DFT results

## BiTlS₂ (No. 194)
DFT-PBEsol results
volume: 26.1 Å³/atom
measured: BiTlS2 (R-3m): volume 26.59 Å³/atom (295 K, diffraction)

## ZrFe₂SrO₆ (No. 123)
DFT-PBEsol results
remark: doubtful: it includes the strain energy of another functional's geometry
formation energy: -2.09 eV/atom

## Sr2ZrRuO6 (P4/mbm), +2% uniaxial strain along [110]
optB88-vdW results
density of states within about 0.4 eV of the Fermi level: 0.435 states/eV per atom
energy relative to the unstrained cell: 3.098 meV/atom
uniaxial stress, positive in tension: 3.872 GPa

## Mg3PAs (Cmme)
DFT-PBEsol results
density: 2.655 g/cm³
mean distance to the nearest neighbour: 2.605 Å
lattice constant a: 8.465 Å
lattice constant b: 8.705 Å
lattice constant c: 6.070 Å
mean distance from the Mg site to its first shell of neighbours: 2.732 Å

## NbHfSrBaO₆ (No. 216)
WC results
density of states within about 0.2 eV of the Fermi level: 0.216 states/eV per atom

## CoRb₂Te₂O₆ (No. 12)
PBE+U results
net magnetic moment: 0.00 μB/atom

## PbAl (No. 12)
EAM (force field) results
volume: 24.5 Å³/atom

## Ni₉Fe₂Mn (No. 123), (001) biaxial strain, ε = +1.6%
DFT-PBEsol results
net magnetic moment: 1.20 μB/atom

## InAlO3 (C2/m)
MACE-MPA-0 (machine-learned potential) results
volume: 12.2 Å³/atom

## SnInAu₂Co (No. 156)
DFT-PBEsol results
calculated band gap: 0.00 eV

## PbSnBa₂O₆ (No. 123), at 8 gigapascals
DFT (r2SCAN) results
volume: 14.2 Å³/atom

## NbZrPb₂O₆ (No. 25)
DFT-PBE results
density: 8.024 g/cm³
mean distance to the nearest neighbour: 2.127 Å
lattice constant a: 4.161 Å
lattice constant b: 5.856 Å
lattice constant c: 5.899 Å
mean distance from the Nb site to its 6 nearest neighbours: 2.056 Å

## BiAgCl₄, two-dimensional structure, uniaxial strain of +4% parallel to the shortest primitive vector, no Poisson relaxation
DFT-PBE results
electron affinity: 5.08 eV

## B2 KBr
PET-MAD-S 1.6 (machine-learned potential) results
volume: 31.6 Å³/atom
measured: KBr (Fm-3m): volume 35.94 Å³/atom (diffraction)

## ordered AlSe₀.₅S₀.₅, two-dimensional structure
PBEsol+D3(BJ) results
remark: doubtful
mean electron effective mass: 0.52 m_e

## ordered In₀.₅Al₀.₅N (No. 156), -1.5% strain applied along the [0001] axis
PET-OMat-S (machine-learned potential) results
energy relative to the unstrained cell: 2.668 meV/atom
uniaxial stress, positive in tension: -4.216 GPa